{"compound": "Zr2Ag", "space_group": "I4/mmm, No. 139", "method": "CHGNet 0.3.0 (machine-learned potential)", "remark": "doubtful: it relaxed to a cell whose proportions differ from the given one's by over 8%; without LO-TO splitting", "highest Γ-point phonon frequency [cm⁻¹]": 174}
{"compound": "V2Al5", "space_group": "P4/mbm, No. 127", "system": "-0.5% uniaxial strain parallel to [100]", "method": "PBEsol", "c [Å]": 2.698, "crystallographic density Dx [g/cc]": 3.646, "mean distance to the closest neighbouring atom [Å]": 2.661, "minimum first-shell distance around Al [Å]": 2.640, "maximum distance from Al to its first-shell neighbors [Å]": 2.923, "mean transverse strain ε_trans [%]": 0.090}
{"compound": "K4ZnAsP", "space_group": "R3m", "system": "+3% uniaxial strain along [11-20]", "method": "PBE0@PBE", "computed min. direct gap [eV]": 2.121}
{"compound": "anatase-type SnO2", "space_group": "I41/amd", "system": "-1.5% biaxial strain in the (100) plane", "method": "PBE", "conduction-band effective mass [m_0]": 0.23, "measured": "unstrained SnO2 (P42/mnm): electron mass = 0.3 m_e (density-of-states)"}
{"compound": "tetrataenite (NiFe)", "method": "r2SCAN", "electronic density of states near the Fermi level (within about 0.2 eV) [states/eV per atom]": 0.595, "average band velocity magnitude at EF [10⁵ m/s]": 5.330, "spin polarization near the Fermi level [%]": -56.19, "maximum atom-resolved spin moment [μ_B]": 2.951, "measured": "NiFe (alloy, Fm-3m): ordered moment = 2.6 μB (for Fe, neutron diffuse scattering)"}
{"compound": "In3ScO6", "space_group": "R3, No. 146", "method": "PBEsol", "remark": "doubtful: it includes the strain energy of another functional's geometry", "formation energy [eV atom⁻¹]": -2.1}
{"compound": "Cu2InAlO4", "space_group": "P2/m, No. 10", "system": "biaxially strained by -2.4% in the (001) plane", "method": "MACE-MPA-0 (machine-learned potential)", "atomic volume [Å3/atom]": 12}
{"compound": "SnGe2SiO8", "space_group": "Imm2, No. 44", "method": "r2SCAN", "maximum distance from Si to its first-shell neighbors [Å]": 1.843}